Simulation summary

Within HSE06, ThFeF6 [I4/mmm] is found to have a computed minimum direct energy gap of 4.04 eV and a bandgap calculated with spin–orbit coupling (SOC) of 3.84 eV.
V2CeBa3O9 [C2] was studied in HSE06, where its computed minimum direct energy gap equals 2.74 eV.
NbNaKOF5 [P4/nmm] was studied in HSE06, where its computed minimum direct energy gap equals 6.50 eV and its bandgap calculated with spin–orbit coupling (SOC) equals 6.50 eV.
Within HSE06, AlSb [P4_2/mnm] is found to have a computed minimum direct energy gap of 1.53 eV, a bandgap calculated with spin–orbit coupling (SOC) of 1.13 eV and a computed spin-orbit-corrected direct band-gap energy of 1.30 eV. Experiment gives AlSb (F-43m) a smallest direct gap of 2.22 eV (300 K). Experiment gives AlSb (phase not stated) a band gap of 1.6 eV (indirect, approximate absorption edge, optical absorption).
Within HSE06, CdZnSe2 [Pnma] is found to have a computed minimum direct energy gap of 1.57 eV and a bandgap calculated with spin–orbit coupling (SOC) of 1.56 eV. Measurements on CdZnSe2 (alloy, F-43m) find a band gap of 2.1 eV (experimental value quoted from Adachi's 2009 compilation).
RhSbSe3 [Pnma] was studied in r2SCAN, where its computed minimum direct energy gap equals 0.91 eV and its bandgap calculated with spin–orbit coupling (SOC) equals 0.60 eV.
C5H7ClNO4PZn [P2_1/c] was studied in HSE06, where its computed minimum direct energy gap equals 4.81 eV and its bandgap calculated with spin–orbit coupling (SOC) equals 4.80 eV.
MoPuF6 [C2/m] was studied in HSE06, where its computed minimum direct energy gap equals 3.32 eV.
Within HSE06, VMg4O5 [I4/m] is found to have a computed minimum direct energy gap of 3.24 eV.
Rb2La2IrO7 [R-3c] was studied in HSE06, where its computed minimum direct energy gap equals 2.24 eV.
CaAl2Si3O10·2H2O [Cc] was studied in HSE06, where its computed minimum direct energy gap equals 6.78 eV and its bandgap calculated with spin–orbit coupling (SOC) equals 6.78 eV.
Within HSE06, Mn2Ca3N4 [Pnna] is found to have a computed minimum direct energy gap of 1.36 eV.
InAuHf [F-43m] was studied in HSE06, where its computed minimum direct energy gap equals 1.18 eV, its bandgap calculated with spin–orbit coupling (SOC) equals 0.51 eV and its computed spin-orbit-corrected direct band-gap energy equals 1.29 eV.
Within r2SCAN, ZrZnBi2O6 [R3] is found to have a computed minimum direct energy gap of 3.69 eV and a bandgap calculated with spin–orbit coupling (SOC) of 3.03 eV.
Within HSE06, IrTiCrO6 [P4_2nm] is found to have a computed minimum direct energy gap of 0.97 eV.
BaAg4S3 [Cmcm] was studied in r2SCAN, where its computed minimum direct energy gap equals 0.62 eV.
PdKCsH2 [I4mm] was studied in HSE06, where its computed minimum direct energy gap equals 2.03 eV and its bandgap calculated with spin–orbit coupling (SOC) equals 1.73 eV.
Within HSE06, Mg2CaRb3Br9 [P-3m1] is found to have a computed minimum direct energy gap of 4.99 eV, a bandgap calculated with spin–orbit coupling (SOC) of 4.71 eV and a computed spin-orbit-corrected direct band-gap energy of 4.93 eV.
Sr4N2IF [R-3m] was studied in HSE06, where its computed minimum direct energy gap equals 2.69 eV, its bandgap calculated with spin–orbit coupling (SOC) equals 2.54 eV and its computed spin-orbit-corrected direct band-gap energy equals 2.62 eV.
Within HSE06, MgRb2At4 [I4/mmm] is found to have a computed minimum direct energy gap of 2.92 eV, a bandgap calculated with spin–orbit coupling (SOC) of 1.90 eV and a computed spin-orbit-corrected direct band-gap energy of 2.05 eV.
Within HSE06, HoPr2Na3Se6 [C2/m] (remark: 4f levels left out) is found to have a computed minimum direct energy gap of 2.92 eV.
Within r2SCAN+rVV10, Sn2Na3Cl7 [Cmc2_1] is found to have a computed minimum direct energy gap of 2.94 eV and a bandgap calculated with spin–orbit coupling (SOC) of 2.89 eV.
NbIrSe4 [Cm] was studied in HSE06, where its computed minimum direct energy gap equals 0.82 eV, its bandgap calculated with spin–orbit coupling (SOC) equals 0.58 eV and its computed spin-orbit-corrected direct band-gap energy equals 0.74 eV.
GdBN2 [R-3c] was studied in HSE06, where its computed minimum direct energy gap equals 3.41 eV.
InKAs [C2/m] was studied in r2SCAN+rVV10, where its computed minimum direct energy gap equals 0.93 eV.
VAl2O5 [Cmcm] was studied in HSE06, where its computed minimum direct energy gap equals 2.26 eV.
Within HSE06, SbPO4 [Pnma] is found to have a computed minimum direct energy gap of 5.47 eV, a bandgap calculated with spin–orbit coupling (SOC) of 5.06 eV and a computed spin-orbit-corrected direct band-gap energy of 5.36 eV.
Tl3LiCl6 [P2_1/c] was studied in r2SCAN+rVV10, where its computed minimum direct energy gap equals 2.01 eV and its bandgap calculated with spin–orbit coupling (SOC) equals 1.87 eV.
Within r2SCAN+rVV10, Ga2RaSe4 [Cccm] is found to have a computed minimum direct energy gap of 2.41 eV and a bandgap calculated with spin–orbit coupling (SOC) of 2.09 eV.
Within HSE06, h-InTbO3 (remark: 4f levels left out) is found to have a computed minimum direct energy gap of 3.77 eV.
K2ZnSiSe4 [Fddd] was studied in r2SCAN+rVV10, where its computed minimum direct energy gap equals 3.06 eV.
CrAl3Ca4SiBO14 [P1] was studied in HSE06, where its computed minimum direct energy gap equals 3.90 eV.